DFT results

crystal; symmetry; case; theory; result; experiment
Pd5Te7; No. 12; (001)-oriented surface; r2SCAN; surface energy 0.3 J/m2; -
ZnAl2S4; No. 227; -; r²SCAN+rVV10; volume 18 Å³/atom; volume 17.88 Å³/atom (diffraction)